How well do first-principles methods describe Ba2Mn2Sb2O (P63/mmc)?

Volume
- calculated, MACE-MPA-0 (machine-learned potential): 28.93 Å³/atom
- calculated, PBE: 27.35 Å³/atom
- calculated, r²SCAN: 27.6 Å³/atom
- calculated, r2SCAN+rVV10: 27.11 Å³/atom
- calculated, PET-OMat-S (machine-learned potential): 29.13 Å³/atom
- calculated, PBEsol: 26.23 Å³/atom
- expt.: 27.50 Å³/atom (diffraction)